Simulation summary

BaSi4O9 in P-6c2 by HSE06+SOC => calculated largest gap near E_F 6.218 eV, calculated HOMO-LUMO energy gap ΔE_HL 6.218 eV
GaAl₄B₃N₈ in No. 8 by DFT-LDA => calculated largest gap near E_F 4.122 eV, calculated HOMO-LUMO energy gap ΔE_HL 4.122 eV
CsLaMnCl6 in P312, Bi substituting for Mn, 1 in 6 by HSE06 hybrid DFT => calculated largest gap near E_F 2.828 eV, calculated HOMO-LUMO energy gap ΔE_HL 0.897 eV, net spin magnetization integrated over the cell 26 Bohr magnetons, maximum local spin moment 4.581 Bohr magnetons
Cd3Se2Te in Imm2, S substituting for Se, 1 in 10 by HSE06 hybrid DFT => calculated largest gap near E_F 1.318 eV, calculated HOMO-LUMO energy gap ΔE_HL 1.318 eV
wurtzstannite Cu₂ZnSiSe₄, antimony incorporated on the silicon sublattice, 1-in-4 replacement by DD-r2SCANH (remark: doubtful: a hybrid seldom loses a moment, so this one has probably kept a false state from its start) => calculated largest gap near E_F 1.063 eV, calculated HOMO-LUMO energy gap ΔE_HL 0.000 eV, net spin magnetization integrated over the cell 0.000 Bohr magnetons, maximum local spin moment 0.000 Bohr magnetons [lab value: undoped Cu2ZnSiSe4 (orthorhombic, wurtzite-derived, Pmn21): band gap 2.2 eV]
BaCdP₂O₇ in No. 2 by HSE06 hybrid DFT => calculated largest gap near E_F 5.706 eV, calculated HOMO-LUMO energy gap ΔE_HL 5.706 eV
Ga₂AlN₃ in No. 9, manganese incorporated on the aluminum sublattice, 1-in-6 replacement by HSE06 hybrid DFT (remark: doubtful) => calculated largest gap near E_F 1.462 eV [lab value: Ga2AlN3 (alloy, P63mc): band gap 4.09 eV (film, photoluminescence peak)]
Ag₂HgSnTe₄ in No. 121 by HSE06 hybrid DFT => calculated largest gap near E_F 0.259 eV, calculated HOMO-LUMO energy gap ΔE_HL 0.259 eV
BaZnS₂O₈ in No. 147, neutral interstitial sulfur, 36-atom simulation cell by r2SCAN meta-GGA => calculated largest gap near E_F 3.850 eV, calculated HOMO-LUMO energy gap ΔE_HL 3.850 eV
InAl₃B₂As₆ in No. 1 by HSE06 hybrid DFT => calculated largest gap near E_F 0.618 eV, calculated HOMO-LUMO energy gap ΔE_HL 0.618 eV
MgZrTiO₅ in No. 36, scandium incorporated on the titanium sublattice, 1-in-6 replacement by HSE06 hybrid DFT => calculated largest gap near E_F 2.655 eV, calculated HOMO-LUMO energy gap ΔE_HL 2.386 eV, net spin magnetization integrated over the cell 1 Bohr magnetons, maximum local spin moment 0.694 Bohr magnetons
H₆NC₂OCl in No. 11 by DFT (PBEsol) => calculated largest gap near E_F 4.230 eV, calculated HOMO-LUMO energy gap ΔE_HL 4.230 eV
In₅AlSb₆ in No. 156, neutral lithium interstitial, 36-atom simulation cell by PBE0 => calculated largest gap near E_F 0.577 eV, calculated HOMO-LUMO energy gap ΔE_HL 0.000 eV
CuH₃NCl in No. 199, sulfur incorporated on the chlorine sublattice, 1-in-8 replacement by r2SCAN meta-GGA => calculated largest gap near E_F 2.508 eV, calculated HOMO-LUMO energy gap ΔE_HL 0.000 eV
Sr2FeNbO6 in P21/c by HSE06 hybrid DFT (remark: not the ground state) => calculated largest gap near E_F 2.726 eV, calculated HOMO-LUMO energy gap ΔE_HL 2.726 eV, maximum local spin moment 4.233 Bohr magnetons [lab value: Sr2FeNbO6 (cubic double perovskite, Fm-3m): band gap 2.06 eV]
CsCaMnCl6 in C2, neutral Cu interstitial, 27-atom cell by HISS => calculated largest gap near E_F 2.333 eV, calculated HOMO-LUMO energy gap ΔE_HL 1.321 eV, net spin magnetization integrated over the cell 15 Bohr magnetons, maximum local spin moment 4.547 Bohr magnetons